Calculated properties

Task: estimate the HSE06+D3(BJ) result for Mo2S3Se [R3m].
Answer: calculated width of the largest electronic gap close to E$_F$ 0.600 eV and calculated energy gap between occupied and unoccupied states 0.600 eV
In experiments on Mo2S3Se (alloy, P63/mmc), the optical gap is 1.79 eV (1 layer, photoluminescence).

Task: estimate the GGA-PBEsol result for HfTiZr$_2$Ni$_2$Si$_6$ [Cm].
Answer: formation energy per atom -0.54 eV per atom

Task: estimate the PET-OMat-S+D3(BJ) (machine-learned potential) result for the (100) surface plane of Cd$_3$Zn$_2$S$_5$ [C2] (film 4.5 angstroms in thickness).
Answer: surface energy per unit area 0.83 J/m2

Task: estimate the PBEsol+DMFT result for the point defect H$_{i}^{0}$ in Ti$_2$TaB$_6$ [P$\bar{3}$1m] (supercell size: 27 atoms).
Answer: largest local d moment surviving at long times in the paramagnet 0.078 μB and largest instantaneous d-shell magnetic moment 1.564 μB

Q: What does GGA-PBEsol give for the (101) surface of NdFe2Si2 [I4/mmm] (3.7 Å film)?
A: The average distance from each atom to its closest neighbor is 2.320 Å, the z$_{max}$ − z$_{min}$ of the slab's atomic positions is 3.081 Å and the min. internuclear distance is 2.228 Å.

Q: What does GGA-PBEsol give for HgSiO$_3$ [R$\bar{3}$c]?
A: The cell volume per atom is 9.6 Å³/atom.

Task: estimate the optPBE-vdW result for the point defect v$_{Sb}^{0}$ (site 3 of 3) in CdSb$_6$S$_8$I$_4$ [P$\bar{1}$] (vs. pure elements, 38 atoms/cell) (remark: doubtful: it includes the strain energy of another functional's geometry).
Answer: defect formation enthalpy ΔH$_f$ 3.27 eV

Q: What does r²SCAN give for the point defect v$_{Ga}^{0}$ (10-fold site) in LaFe$_2$Ga$_9$ [P6/mmm] (supercell size: 24 atoms)?
A: The average outward breathing displacement of the defect's nearest neighbours is -0.037 Å and the maximum atomic displacement in the host lattice is 0.283 Å.

Q: What does MACE-MPA-0 (machine-learned potential) give for V$_3$Ru$_2$ [P4/mmm]?
A: The bulk elastic modulus is 233 GPa.

Task: estimate the r2SCAN+D3(BJ)-ATM result for the point defect Pt$_{Nb}$ (12-fold site) in Nb$_5$Se$_4$ [I4/m] (doped with 6.67% platinum).
Answer: DOS within ~0.4 eV of E$_F$ 0.499 states/eV per atom

Task: estimate the BLYP result for Mg$_6$Pt$_8$ZnCd [Cmmm] (remark: doubtful: it includes the strain energy of another functional's geometry).
Answer: mixing energy relative to Mg$_3$Pt$_4$Zn and Mg$_3$Pt$_4$Cd in the I4/mmm structure 2.339 meV/atom

Task: estimate the BEEF-vdW result for Mn4Pd3Ni [Fmmm].
Answer: calculated VBM–CBM gap 0.00 eV

Task: estimate the GGA-PBEsol result for TiMo$_3$S$_2$Se$_6$ [Cm].
Answer: DOS within ~0.4 eV of E$_F$ 0.347 states/eV per atom

Task: estimate the GGA-PBEsol result for a film with its surfaces parallel to the (101) planes of Hf$_3$Zn$_2$In (~12 Å slab cut parallel to {301} of the tetragonal parent structure, with Cu occupying the outermost Zn sites).
Answer: DOS within ~0.2 eV of E$_F$ 1.004 states/eV per atom

Task: estimate the AM05 result for the point defect Ca$_{La}$ in lanthanum orthovanadate [P2$_1$/c] (1 of 4 replaced).
Answer: calculated width of the largest electronic gap close to E$_F$ 3.523 eV and calculated energy gap between occupied and unoccupied states 0.000 eV
Experimentally, LaVO4 (P21/c) has an optical gap of 3.4 eV (roughly, from a Tauc plot that assumes an indirect gap, at room temperature, by diffuse reflectance, on a polycrystal).

Q: What does r2SCAN+D3(BJ) give for K$_2$MoO$_3$S [P$\bar{1}$]?
A: The calculated width of the largest electronic gap close to E$_F$ is 3.382 eV and the calculated energy gap between occupied and unoccupied states is 3.382 eV.

Q: What does GGA-PBEsol give for the point defect Eu$_{Rb}$ (next to 8 Rb and 6 Sb) in Rb$_5$CuSb$_2$ [R$\bar{3}$m] (1 of 20 replaced)?
A: The a is 6.150 Å, the unit cell dimension c is 28.87 Å, the mean distance between the dopant and its 14 nearest neighbours is 4.071 Å and the ΔV$_{atom}$/V$_{atom}$ is 2.011 %.

Q: What does r²SCAN give for the (0001) surface plane of PtPd$_3$Bi$_8$ [R$\bar{3}$] (film 7.8 angstroms in thickness)?
A: The surface energy per unit area is 0.73 J/m2.

Task: estimate the GGA-PBEsol result for the (10$\bar{1}$0) surface plane of Ca$_3$Mg$_3$In$_2$Ga [P$\bar{6}$2m] (film 13.7 angstroms in thickness).
Answer: work function φ 3.21 eV

Q: What does MGGAC give for the point defect Cu$_{Ni}$ in ScPd$_2$Ni [P4/mmm] (doped with 12.5% copper) (remark: doubtful)?
A: The total magnetization of the cell is 2.249 μB.

Task: estimate the HISS result for the (110) surface plane of Ti$_2$Pt$_2$InBi [I$\bar{4}$2d] (film 6.6 angstroms in thickness).
Answer: calculated VBM–CBM gap 0.00 eV

Q: What does LDA give for NaHg [Cmcm] (remark: doubtful: it includes the strain energy of another functional's geometry)?
A: The formation energy per atom is -0.28 eV per atom.
Experiment gives it a formation enthalpy of -42.6 kJ/mol (298 K).

Task: estimate the rev-vdW-DF2 result for the point defect Ba$_{i}^{0}$ in Ba$_2$SrPd$_9$ [C2/m] (supercell size: 36 atoms).
Answer: DOS within ~0.4 eV of E$_F$ 0.607 states/eV per atom

Task: estimate the r²SCAN result for the (010) surface of Ca3Rh [Pnma] (9.3 Å film).
Answer: work function φ 2.68 eV

Task: estimate the r²SCAN result for the point defect v$_{Cu}^{0}$ (site 3 of 5) in Pt$_4$NiCu$_{11}$ [Fmmm] (supercell size: 32 atoms).
Answer: average outward breathing displacement of the defect's nearest neighbours -0.026 Å and maximum atomic displacement in the host lattice 0.048 Å

Q: What does vdW-DF-C09 give for the (110) surface plane of Y$_5$Zn [P4/mmm] (film 10.0 angstroms in thickness) (remark: doubtful: it includes the strain energy of another functional's geometry)?
A: The surface energy per unit area is 1.33 J/m2.

Q: What does r²SCAN give for Mo$_4$CdGeC$_2$ [Amm2]?
A: The cell volume per atom is 13.9 Å³/atom.

Q: What does r2SCAN+rVV10 give for the (10-10) surface of Pd3Ni3Ge2Si [P-62m] (5.4 Å film) (remark: doubtful: it includes the strain energy of another functional's geometry)?
A: The surface energy per unit area is 1.87 J/m2.

Task: estimate the r²SCAN result for the (110) surface of TiVCrMn [P4mm] (8.2 Å film).
Answer: average distance from each atom to its closest neighbor 2.419 Å

Q: What does HSE06 give for the (010) surface plane of SiGe [P2$_1$/m] (5.9-Å-thick slab passivated with hydrogen)?
A: The conduction band minimum below the vacuum level is 2.94 eV.

Q: What does LDA give for Ca2YAgSe4 [P2/m]?
A: The formation energy per atom is -1.61 eV per atom.

Task: estimate the r²SCAN result for the point defect In$_{Hf}$ in Sr$_2$HfPtO$_6$ [C2/m] (1 of 4 replaced) (remark: doubtful: the moment doesn't fit the electron count, so bands are partly filled on this k-mesh).
Answer: total magnetization of the cell 0.680 μB and largest local spin magnetic moment μ$_{spin}$ 0.066 μB